Simulation summary

Zr2CN in P4/mmm, P4/mmm ordering, 22% unlike pairs by PET-OMAD-S (machine-learned potential) → atomic volume 12.3 A^3/atom
MgCdZn2O4 in Cm, under biaxial strain of -1% in the (001) plane by DFT-PBE → atomic volume 13.3 A^3/atom
PtCu3 in Pm-3m by DFT-PBE → atomic volume 13.0 A^3/atom
AlTaS4 in Cmmm, under uniaxial strain of +2% in the [100] direction by MACE-MPA-0 (machine-learned potential) → atomic volume 21.1 A^3/atom
monoclinic lanthanum tantalate in P21/c by DFT-PBEsol → atomic volume 13.4 A^3/atom; vs lab value: volume 13.59 Å³/atom (diffraction)
GeY2S4 in I-4m2, under uniaxial strain of +2.25% in the [001] direction by MACE-MPA-0 (machine-learned potential) → atomic volume 24.3 A^3/atom
Nb2MoO6 in P42/mnm by DFT-r2SCAN → atomic volume 11.6 A^3/atom
WCr3O8 in Cmmm, under biaxial strain of +0.8% in the (001) plane by MACE-MPA-0 (machine-learned potential) → atomic volume 10.9 A^3/atom
AlCoPtNi in Pmmm, +2% uniaxial strain along [001] by PET-OMat-S (machine-learned potential) → atomic volume 12.7 A^3/atom
strontium iron niobate in P4/mmm by DFT-PBEsol → atomic volume 12.2 A^3/atom
bismuth oxyselenide in I4/mmm by DFT-PBE → atomic volume 19.5 A^3/atom; vs lab value: volume 18.49 Å³/atom (diffraction)
sodium telluride in P63/mmc by DFT-PBE → atomic volume 28.4 A^3/atom; vs lab value: Na2Te (Fm-3m): volume 32.42 Å³/atom (diffraction)
ordered GaAs0.6Sb0.4 in Cm by MACE-MPA-0 (machine-learned potential) → atomic volume 26.0 A^3/atom
In4PAsSb2 in P3m1 by DFT (LDA) → atomic volume 30.1 A^3/atom
A15 Nb3Ga by MACE-MPA-0 (machine-learned potential) → atomic volume 17.3 A^3/atom; vs lab value: volume 17.21 Å³/atom (diffraction)
Sc6InN7 in R-3m, under biaxial strain of +2% in the (0001) plane by DFT-PBEsol → atomic volume 11.7 A^3/atom
L12 NbIr3 by RPBE → atomic volume 15.2 A^3/atom; vs lab value: volume 14.75 Å³/atom (diffraction)
MgZn5Te6 in Cm by MACE-MPA-0 (machine-learned potential) → atomic volume 30.7 A^3/atom
ordered Ga0.5Al0.5N in P3m1, P3m1 ordering, 50% unlike pairs by SevenNet-0 (machine-learned potential) → atomic volume 11.2 A^3/atom
Ti2MoPt in Fm-3m by DFT-PBE → atomic volume 15.5 A^3/atom
WMoGe2Si2 in Cm, -2% biaxial strain in the (010) plane by SevenNet-l3i5 (machine-learned potential) → atomic volume 14.3 A^3/atom
Hg3SSe2 in I-4m2 by SevenNet-0 (machine-learned potential) → atomic volume 29.6 A^3/atom
MgZnSe2 in R-3m, -2% uniaxial strain along [0001] by DFT-PBEsol → atomic volume 19.5 A^3/atom
ordered Mg0.5Cd0.5Te in R3m by SevenNet-l3i5 (machine-learned potential) → atomic volume 35.5 A^3/atom
LiLa4CuO8 in Cmmm, under uniaxial strain of +2.4% in the [100] direction by DFT (LDA) → atomic volume 12.5 A^3/atom; vs lab value: unstrained LiLa4CuO8 (Cmmm): volume 12.96 Å³/atom (diffraction)
Tb3MnNi3 in P21/m by DFT-PBE → atomic volume 19.1 A^3/atom
B2 ScAg in Pm-3m by MS2 → atomic volume 19.8 A^3/atom; vs lab value: volume 19.86 Å³/atom (diffraction)
WMo2 in C2/m, under biaxial strain of +2% in the (001) plane by PET-OMAD-S (machine-learned potential) → atomic volume 15.8 A^3/atom
Tl4As3 in R-3m by DFT-PBEsol → atomic volume 25.4 A^3/atom
YSc2AlN4 in I4/mmm, at 6 gigapascals by r2SCAN+D3(BJ)-ATM → atomic volume 11.2 A^3/atom
Mo3Mn3IrPt in Pm by DFT-PBE → atomic volume 13.8 A^3/atom
cubic lanthanum aluminate by DFT-PBE → atomic volume 11.1 A^3/atom; vs lab value: volume 11.08 Å³/atom (diffraction)